DFT results

compound & symmetry & system & theory & average volume per atom [A^3/atom] & measured \\
\hline
Ca2Pd2Ag & C2/c & - & HSE06 & 22 & - \\
La3SO3 & R-3 & - & SevenNet-l3i5 (machine-learned potential) & 22 & - \\
Sb$_{3}$AsS$_{3}$ & P2$_{1}$/m, no. 11 & - & PBEsol & 25 & - \\
Pt5Cu & P4/mmm & - & LDA & 14 & - \\
Ta$_{2}$MoS$_{2}$Se$_{4}$ & P3m1, no. 156 & - & vdW-DF-cx & 21 & - \\
La2Zr2O7 & Fd-3m & - & HSE06 & 14 & volume = 14.35 Å³/atom (diffraction) \\
B2 RuGa & - & -1.5% equibiaxial strain in (001) & HSE06 & 13 & unstrained RuGa (Pm-3m): volume = 13.64 Å³/atom (diffraction) \\
Ti$_{3}$TaC$_{2}$N$_{2}$ & R$\bar{3}$m, no. 166 & - & PET-OMAD-S (machine-learned potential) & 10 & - \\